formula & symmetry & case & method & remark & result & experiment \\
\hline
CdZn2SeTe2 & P3m1 & - & LMBJ & - & average electron effective mass 0.19 mₑ & - \\
CaWMnP₂ & I4̄m2, No. 119 & ε_[100] = -1%, uniaxial & PBEsol & - & c 10.57 Å; crystal density 7.015 g/cm³; average nearest-neighbor distance 2.502 Å; minimum first-shell distance around W 2.366 Å; maximum first-shell bond length around tungsten 2.371 Å; mean transverse normal strain 0.494 % & - \\
Ga2SeS & R3m & R3m order with 50% unlike pairs & r2SCAN+D3(BJ) & - & heat of formation -0.74 eV atom⁻¹ & - \\
WInOBr₄ & C2/m, No. 12 & biaxial ε_∥ = -1.5%, (100) plane & rev-vdW-DF2 & - & maximum first-shell bond length around tungsten 1.876 Å; strain along the (100) plane normal 1.068 % & - \\
C₇H₉NO₂S & P1, No. 1 & at 2 GPa & r2SCAN+D3(BJ) & - & mean atomic volume 8.5 Å3/atom & C7H9NO2S (P1) at ambient pressure: volume = 10.14 Å³/atom (295 K, diffraction) \\
La₄Co₂ZnCd₂ & Pm, No. 6 & biaxial ε_∥ = -3%, (001) plane & MACE-MPA-0 (machine-learned potential) & - & mean atomic volume 24.6 Å3/atom & - \\
MnSO₄ & C2/c, No. 15 & - & WC & not the ground state & largest atomic spin magnetic moment 4.405 Bohr magnetons & MnSO4 (Cmcm): ordered moment = 4.8 μB (for Mn, 4.2 K, neutron powder diffraction) \\
SnS & P6̄m2, No. 187 & - & PET-OMat-S (machine-learned potential) & - & mean atomic volume 25.1 Å3/atom & SnS (Pnma): volume = 24.19 Å³/atom (diffraction) \\